* rhombohedral Ga₇N₂P₅ [R3m, rhombohedral]: r2SCAN+D4 calculated band gap E_g 0.00 eV
* cubic Ba₂GaNbO₆ [Fm3̄m, cubic], -1.5% biaxial strain in the (111) plane: hybrid DFT (HSE06) calculated band gap E_g 4.83 eV
* 2H-tungsten disulfide: LDA (VWN) calculated band gap E_g 0.93 eV; vs experiment: band gap 1.4 eV (bulk, indirect)
* orthorhombic Cu₂SiSe₃ [Imm2, orthorhombic]: HSEsol (remark: doubtful) calculated band gap E_g 0.60 eV
* Y3Ru2Au [P4/mmm], +3% uniaxial strain along [100], other dimensions held: DFT (PBEsol) calculated band gap E_g 0.00 eV
* cubic Co₃PtSi₈ [Pm3̄m, cubic]: hybrid DFT (HSE06) calculated band gap E_g 0.00 eV
* V6AlZn [Pm-3]: hybrid DFT (HSE06) calculated band gap E_g 0.00 eV
* Ba2Cu2STeSe [Cm]: hybrid DFT (HSE06) calculated band gap E_g 1.83 eV
* trigonal Ca₃S₂Se [P3̄m1, trigonal], -1.2% biaxial strain in the (10-10) plane: DFT (r2SCAN) calculated band gap E_g 2.51 eV
* Mg3ZnO4 [R-3m]: M06-SX calculated band gap E_g 5.73 eV
* hexagonal YNiGa [P6̄m2, hexagonal]: hybrid DFT (HSE06) calculated band gap E_g 0.00 eV
* trigonal K₃ScNb₂O₈ [P3̄m1, trigonal]: B3LYP+SOC calculated band gap E_g 5.85 eV
* orthorhombic Na₃TlI₄ [Cmmm, orthorhombic]: hybrid DFT (HSE06) calculated band gap E_g 3.93 eV
* trigonal Ga₆Se₅S [P3m1, trigonal], +0.8% uniaxial strain along [1-100]: HSE06+D3(BJ) calculated band gap E_g 1.71 eV
* ScInN2 [P3m1], -3% uniaxial strain along [1-100]: hybrid DFT (HSE06) calculated band gap E_g 2.34 eV
* tetragonal aluminum monoxycarbide [P4̄m2, tetragonal]: hybrid DFT (HSE06) calculated band gap E_g 1.92 eV
* tetragonal PdFeOTe [P4/nmm, tetragonal]: hybrid DFT (HSE06) (remark: doubtful: it relaxed to a cell whose proportions differ from the given one's by over 8%) calculated band gap E_g 0.00 eV
* CoSb3 [Im-3], at 1 GPa: DD-RSH-CAM calculated band gap E_g 0.69 eV; vs experiment: CoSb3 (skutterudite, Im-3) at ambient pressure: band gap 0.2 eV (approximate value)
* tetragonal YLuV₂Se₈ [I4̄, tetragonal]: r2SCAN-L calculated band gap E_g 0.24 eV
* tetragonal MnCu [P4/mmm, tetragonal], on the lattice of MnPd: DFT-LDA calculated band gap E_g 0.00 eV
* trigonal ScAlWO₆ [P3̄1c, trigonal]: TPSS calculated band gap E_g 2.60 eV
* trigonal Rb₃ClI₂ [P3̄m1, trigonal]: r2SCANh calculated band gap E_g 4.90 eV
* monoclinic HfTiSe₄ [P2/m, monoclinic], at 4 GPa: HSE06+D3(BJ) calculated band gap E_g 0.00 eV
* rhombohedral Hg₃CdSe₂Te₂ [R3m, rhombohedral]: M06-SX calculated band gap E_g 0.00 eV
* monoclinic BiInS₃ [P2₁/m, monoclinic], -0.8% biaxial strain in the (010) plane: DD-RSH-CAM calculated band gap E_g 2.06 eV; vs experiment: BiInS3 (Pnma): band gap 1.3 eV (film, 500 nm, optical absorption)
* tetragonal CsNaOsO₄ [I4̄, tetragonal], on the lattice of RbNaOsO4: hybrid DFT (HSE06) calculated band gap E_g 2.52 eV
* orthorhombic BeHg₃S₂Se₂ [Fmm2, orthorhombic]: hybrid DFT (HSE06) calculated band gap E_g 1.04 eV
* tetragonal LiAgAl₂Se₄ [I4̄2m, tetragonal]: hybrid DFT (HSE06) calculated band gap E_g 2.57 eV
* trigonal Ba₃HfSnPbO₉ [P3m1, trigonal]: mBJ calculated band gap E_g 2.76 eV
* monoclinic Ca₂AuCu₃ [Cm, monoclinic], on the lattice of Ca2AuZn3: HSEsol+SOC calculated band gap E_g 0.00 eV
* hexagonal Nb₅In [P6̄2m, hexagonal]: DFT (r2SCAN) calculated band gap E_g 0.00 eV
* orthorhombic SrLaAu₄ [Cmmm, orthorhombic]: hybrid DFT (HSE06) calculated band gap E_g 0.00 eV